Simulation summary

Compound, Symmetry, Case, Functional, Remark, Result, experiment
hafnium disulphide, No. 205, -, HSE06@PBE, -, calculated band gap 1.49 eV, "HfS2 (1T, CdI2-type, P-3m1): band gap 1.99 eV (300 K, optical absorption)"
K2BrI, No. 123, -, PBE, without LO-TO splitting, top optical phonon 132 cm⁻¹, -
HgZn7Te8, Pm, -, HSE06@PBE, -, calculated smallest direct gap 1.626 eV, -
BaLuO2I, No. 63, -, r²SCAN+D3(BJ), -, volume 24.4 Å³ per atom, -
AlB3N4, No. 44, at 2 GPa, PBE+D3(BJ), -, lattice constant a 2.631 Å; lattice constant b 12.58 Å; lattice constant c 4.697 Å; density 2.466 g/cm³; mean distance to the nearest neighbour 1.496 Å, -
La3Mg, No. 221, -, optB88-vdW, -, energy of formation -0.04 eV per atom, -
rock-salt yttrium antimonide, No. 225, -, r2SCAN, -, density of states within about 0.2 eV of the Fermi level 0.110 states/eV per atom; shear modulus (Hill average) 39.78 GPa; Young's modulus (Hill average) 98.76 GPa; elastic constant C11 151.5 GPa; elastic constant C12 19.69 GPa; elastic constant C44 28.03 GPa, -
GeSiCSn, No. 156, -, rev-vdW-DF2, -, energy of formation 0.39 eV per atom, -
Cs2MgS2O6, No. 166, -, PBEsol, -, energy of formation -1.90 eV per atom, -
BaSrNiAsO6, F-43m, -, PBEsol, -, lattice constant a 7.736 Å; density 6.521 g/cm³; mean distance to the nearest neighbour 2.069 Å; shortest distance from Ni to its first shell of neighbours 1.976 Å; longest distance from Ni to its first shell of neighbours 1.976 Å, -
Pb2CaMoO6, No. 225, -, PBEsol, -, density 7.654 g/cm³; mean distance to the nearest neighbour 2.140 Å; lattice constant a 8.247 Å; mean distance from the Pb site to its 12 nearest neighbours 2.920 Å, -
ZrTi3Si3Ge, No. 6, -, PET-OMat-S (machine-learned potential), -, energy of formation -0.74 eV per atom, -
tungsten disulphide, -, 2D form, PBE, without LO-TO splitting, top optical phonon 428 cm⁻¹, -
Nb2Mo2S5Se3, P3m1, -, GFN1-xTB (tight binding), -, volume 17.7 Å³ per atom, -
BeCd2HgS4, No. 6, -, revPBE, doubtful, lowest optical phonon at the zone centre (negative if imaginary) 30.01 cm⁻¹, -
hexagonal vanadium disilicide, -, "-4.5% biaxial strain in the (10-10) plane, other dimensions held", r2SCAN, -, "density of states within about 0.2 eV of the Fermi level 0.480 states/eV per atom; energy relative to the unstrained cell 93.01 meV/atom; mean in-plane stress, positive in tension -29.59 GPa", -
MnPtTe2, No. 164, +0.75% uniaxial strain along [11-20], PBE, -, "density of states within about 0.4 eV of the Fermi level 0.648 states/eV per atom; largest spin moment on one atom 3.598 μB; energy relative to the unstrained cell -0.037 meV/atom; uniaxial stress, positive in tension 0.134 GPa", -
WZrSeTe3, No. 156, -2.25% uniaxial strain along [1-100], rev-vdW-DF2, -, density of states within about 0.2 eV of the Fermi level 0.382 states/eV per atom, -
IrCuAl, No. 156, -, MACE-MPA-0 (machine-learned potential), without LO-TO splitting, top optical phonon 310 cm⁻¹, -
SiGe, No. 166, -2% uniaxial strain along [11-20], PET-OMat-S (machine-learned potential), -, lowest optical phonon at the zone centre (negative if imaginary) 74.60 cm⁻¹, -
rhombohedral graphite (carbon), No. 166, -, r²SCAN+rVV10, -, lattice constant a 2.457 Å; lattice constant c 10.03 Å; density 2.283 g/cm³; mean distance to the nearest neighbour 1.419 Å; shortest distance from C to its first shell of neighbours 1.419 Å; longest distance from C to its first shell of neighbours 1.419 Å, "a = 2.461, c = 10.072 Å (rhombohedral graphite); C (phase not stated): density 3.5 g/cm³ (293 K, higher of two allotrope values)"
Sr2PtSO6, No. 12, -, PBEsol, -, bulk modulus 70 GPa, -
Au2BrI, No. 38, -, PBE+D3(BJ), -, density 8.914 g/cm³; mean distance to the nearest neighbour 2.619 Å; lattice constant a 3.804 Å; lattice constant b 6.987 Å; lattice constant c 8.422 Å; mean distance from the Br site to its 2 nearest neighbours 2.582 Å, -
CoNiAl2, No. 31, on the lattice of CoNiSi2, PBEsol, -, mean distance to the nearest neighbour 2.301 Å; mean distance from the Al site to its 8 nearest neighbours 2.391 Å, -
BaSrHf2O6, No. 123, at 3 GPa, PET-OMat-S (machine-learned potential), -, bulk modulus 173 GPa, -
2H-tungsten diselenide, -, at 3 GPa, GW (G0W0 from LDA), doubtful, calculated band gap 1.18 eV, WSe2 (P63/mmc) at ambient pressure: band gap 1.22 eV (indirect)
indium(III) fluoride, No. 167, at 12 GPa, GLLB-SC, -, calculated smallest direct gap 8.018 eV, InF3 (R-3c) at ambient pressure: band gap 8.2 eV
TlIn2P3, No. 119, -, PBE, without LO-TO splitting, top optical phonon 301 cm⁻¹, -
CuMnSb, No. 119, -, PBE, -, energy of formation 0.09 eV per atom, -
PtCd2, No. 225, on the lattice of PtGa2, MACE-MPA-0 (machine-learned potential), -, shear modulus (Hill average) 14.70 GPa; Young's modulus (Hill average) 43.26 GPa; elastic constant C11 278.5 GPa; elastic constant C12 239.4 GPa; elastic constant C44 12.14 GPa, -
Sc4GeO8, No. 12, -, LDA, -, volume 11.4 Å³ per atom, -
CoPtNi2, R-3m, -, EAM (force field), without LO-TO splitting, top optical phonon 298 cm⁻¹, -